Formula	Space group	System	Functional	Result	observed
fcc Ca	Fm-3m	-1% biaxial strain in the (111) plane	r²SCAN	basal-plane ρ_e-ph at 300 K 6.058 μΩ-cm; c-axis electron-phonon resistivity at 300 K 6.286 μΩ-cm; average distance an electron travels between collisions at 300 K 23.61 nm	unstrained Ca (Fm-3m): resistivity = 3.36 μΩ cm (293 K); unstrained Ca (fcc, Fm-3m): resistivity = 3.43 μΩ cm
tungsten phosphide (WP)	P-6m2	-	r²SCAN	basal-plane ρ_e-ph at 300 K 12.61 μΩ-cm; c-axis electron-phonon resistivity at 300 K 7.542 μΩ-cm; electron-phonon coupling strength λ 0.310; average distance an electron travels between collisions at 300 K 10.64 nm	WP (Pnma): electron–phonon coupling constant = 0.453 (single crystal, by McMillan's formula, McMillan formula); WP (orthorhombic MnP-type (B31), Pnma): resistivity = 40 μΩ cm (single crystal, 295 K, four-probe resistivity)